DFT results

Q: What does Stillinger-Weber (force field) give for Cd2Zn4SSe5 (Cm)?
A: The mean atomic volume is 23.9 Å³ per atom.

Q: What does LDA give for LuCl2Br (C2/m)?
A: The mean atomic volume is 27.7 Å³ per atom.

Q: What does rVV10 give for AlGa<sub>5</sub>Te<sub>6</sub> (Cm, #8) (remark: doubtful: it relaxed to a cell whose proportions differ from the given one's by over 8%)?
A: The mean atomic volume is 31.8 Å³ per atom.

Q: What does HSEsol+SOC give for Sr<sub>2</sub>PtAuAl<sub>12</sub> (I4/mmm, #139)?
A: The mean atomic volume is 19.8 Å³ per atom.

Task: estimate the PBEsol result for Sc<sub>2</sub>GaBN<sub>4</sub> (P1, #1) (remark: doubtful: a reported test of magnetic order or of stability may not show what is said of it).
Answer: mean atomic volume 11.7 Å³ per atom

Task: estimate the MACE-MPA-0 (machine-learned potential) result for Sr<sub>2</sub>AlGeAs (P2<sub>1</sub>/m, #11).
Answer: mean atomic volume 29.9 Å³ per atom

Q: What does r2SCAN give for ordered SrTa<sub>0.5</sub>Nb<sub>0.5</sub>NO<sub>2</sub> (I4, #79)?
A: The mean atomic volume is 13.3 Å³ per atom.

Q: What does PBEsol give for V<sub>3</sub>Se<sub>4</sub> (C2/m, #12)?
A: The mean atomic volume is 17.0 Å³ per atom.
Experiment gives it a volume of 18.24 Å³/atom (diffraction).